Calculated properties

* trigonal ReSSe in P-3m1, sheet, 1-layer-thick film: LDA computed bandgap 0.00 eV [observed: bulk ReSSe (alloy, P-1): optical gap = 1.39 eV (exciton peak in optical absorption)]
* Fe2CoNiB2 in Fmm2: LDA E<sub>form</sub> -0.35 eV per atom
* N-phase sodium metaniobate, (11-20) slab, film thickness 8.2 Å: PBE0@PBE computed minimum direct band gap 5.482 eV [observed: bulk NaNbO3 (Pbcm): smallest direct gap = 4.45 eV (295 K, spectroscopic ellipsometry)]
* orthorhombic AgCuPdSn in Pmn2<sub>1</sub>: PET-MAD-S 1.6 (machine-learned potential) (remark: without LO-TO splitting) highest Γ-point phonon frequency 182 1/cm
* monoclinic GaAl<sub>5</sub>PSb<sub>5</sub> in Pm: PBE crystallographic density D<sub>x</sub> 4.109 g/cm^3, average distance from each atom to its closest neighbor 2.590 angstrom, lattice constant a 7.479 angstrom, b lattice parameter 4.318 angstrom, unit-cell edge length c 10.56 angstrom, angle between the a and c axes of the conventional cell 90.03 degrees
* tetragonal strontium titanium trioxide: rSCAN computed bandgap 2.25 eV [observed: band gap = 3.22 eV (perovskite, single crystal, 8 K, photoluminescence)]
* rhombohedral Ga<sub>5</sub>P<sub>2</sub>As<sub>2</sub>Sb in R3m, (11-20) slab, film thickness 6.1 Å: PBE conduction band minimum below the vacuum level 4.69 eV
* tetragonal ordered KCl<sub>0.5</sub>Br<sub>0.5</sub> in P4/mmm, (110) slab, film thickness 13.1 Å: WC (remark: doubtful: it includes the strain energy of another functional's geometry) surface formation energy 0.11 J/m²
* ordered As<sub>2</sub>Se<sub>0.5</sub>S<sub>2.5</sub>, sheet: revTPSS conduction band minimum below the vacuum level 3.66 eV
* wurtzite aluminium arsenide in P6<sub>3</sub>mc, (10-10) slab, film thickness 10.4 Å: HSE06 conduction band minimum below the vacuum level 3.55 eV [observed: AlAs (F-43m): electron affinity = 3.5 eV (approximate value)]
* B11 TiAg in P4/nmm: r2SCAN lattice constant a 2.900 angstrom, unit-cell edge length c 8.150 angstrom [observed: a = 2.903 Å]
* rhombohedral RbKSn<sub>2</sub>O<sub>3</sub> in R-3m: GW (G0W0@PBE) computed bandgap 1.63 eV
* tetragonal Ca<sub>2</sub>Au<sub>2</sub>Pb in P4/mbm, (100) slab, film thickness 11.9 Å: PBEsol average distance from each atom to its closest neighbor 2.922 angstrom, film thickness (nucleus to nucleus) 10.17 angstrom, separation of the closest pair of atoms 2.822 angstrom
* rutile vanadium(IV) oxide: BLYP electronic density of states near the Fermi level (within about 0.4 eV) 0.514 states/eV per atom, spin polarization near the Fermi level 82.95 %, maximum local spin moment 1.014 Bohr magnetons
* rhombohedral MgScGaO<sub>4</sub> in R3m: PBEsol hole effective mass m<sub>h</sub>* harmonically averaged over directions 1.436 m₀, shear modulus (VRH average) 68.57 GPa, Hill-averaged Young's modulus 181.0 GPa, elastic stiffness c11 265.8 GPa, elastic stiffness c12 136.7 GPa
* triclinic ZrSnGe<sub>2</sub>O<sub>8</sub> in P-1: PBEsol crystallographic density D<sub>x</sub> 6.665 g/cm^3, average distance from each atom to its closest neighbor 1.913 angstrom, lattice constant a 4.926 angstrom, b lattice parameter 4.939 angstrom, unit-cell edge length c 4.979 angstrom, average nearest-neighbor distance around Sn (CN = 6) 2.088 angstrom
* wurtzite cadmium(II) telluride: PBEsol lattice constant a 4.589 angstrom, unit-cell edge length c 7.525 angstrom [observed: a = 4.57, c = 7.47 Å]
* tetragonal ordered Hf<sub>0.5</sub>Ti<sub>0.5</sub>O<sub>2</sub> in I-4m2, (100) slab, film thickness 7.8 Å: HSE06 conduction band minimum below the vacuum level 3.33 eV
* WMoO6 in Pm, sheet, 1 layer: r2SCAN (remark: doubtful: it includes the strain energy of another functional's geometry) E<sub>form</sub> -2.12 eV per atom
* triclinic In<sub>2</sub>ScGaAl<sub>4</sub>O<sub>12</sub> in P1: PBEsol (remark: doubtful: two programs disagree under PBEsol) hole effective mass m<sub>h</sub>* harmonically averaged over directions 4.620 m₀
* Mg3ZnO4 in Pm, neutral Zn-on-Mg antisite (site 2 of 3), 32-atom cell, from the pure elements: WC (remark: doubtful: it includes the strain energy of another functional's geometry) energy of formation 2.43 eV
* hcp Ni in P63/mmc, (0001) surface, 10.0 Å film: PBE electronic density of states near the Fermi level (within about 0.2 eV) 1.943 states/eV per atom, spin polarization near the Fermi level -82.58 %, maximum local spin moment 0.694 Bohr magnetons
* rhombohedral cadmium tin diphosphide in R3m, (11-20) slab, film thickness 6.3 Å: PBE (remark: doubtful) electronic density of states near the Fermi level (within about 0.2 eV) 0.177 states/eV per atom
* hexagonal tungsten silicide: PBE lattice constant a 4.618 angstrom, unit-cell edge length c 6.651 angstrom [observed: a = 4.614, c = 6.414 Å (hexagonal)]